First-principles data

## CeNbO6Ra2 [C2/m, monoclinic]
r2SCAN+U results
cell volume per atom: 16.5 Å^3/atom

## AsCdNTh [R-3m, rhombohedral]
r2SCAN results
cell volume per atom: 20.9 Å^3/atom

## GaPtY2 [P4/mmm, tetragonal]
r2SCAN results
cell volume per atom: 22.0 Å^3/atom

## Bi3CuZr5 [P63/mcm, hexagonal]
r2SCAN results
cell volume per atom: 21.9 Å^3/atom
observed: volume 22.81 Å³/atom (293 K, diffraction)

## As4MnPd3Sr2 [P-4m2, tetragonal]
r2SCAN results
cell volume per atom: 20.2 Å^3/atom

## calcite lutetium borate
r2SCAN results
cell volume per atom: 11.3 Å^3/atom
observed: volume 11.31 Å³/atom (diffraction)

## Ba2InSn3 [Cm]
r2SCAN results
cell volume per atom: 35.8 Å^3/atom

## Hf6Ru7Ga16 [Fm-3m]
r2SCAN results
cell volume per atom: 15.9 Å^3/atom

## AsNiO5Zn [Pnma, orthorhombic]
r2SCAN+U results
cell volume per atom: 11.7 Å^3/atom

## PdRuSn2Ta2 [I-42d, tetragonal]
r2SCAN results
cell volume per atom: 19.7 Å^3/atom

## KLiZrCl6 [P-31c]
r2SCAN+rVV10 results
cell volume per atom: 27.3 Å^3/atom

## CeEuNbO6Sr [P-1, triclinic]
r2SCAN+U results
cell volume per atom: 14.7 Å^3/atom

## AlCuSi2Sr [I-4m2, tetragonal]
r2SCAN results
cell volume per atom: 18.4 Å^3/atom

## FeGeNi3 [C2/c, monoclinic]
r2SCAN results
cell volume per atom: 11.4 Å^3/atom

## Cu2GdNdO2S2 [P4mm, tetragonal]
r2SCAN results
cell volume per atom: 15.9 Å^3/atom

## ordered CaNi2Sb1.5As0.5 [P-4m2, tetragonal]
r2SCAN results
cell volume per atom: 18.9 Å^3/atom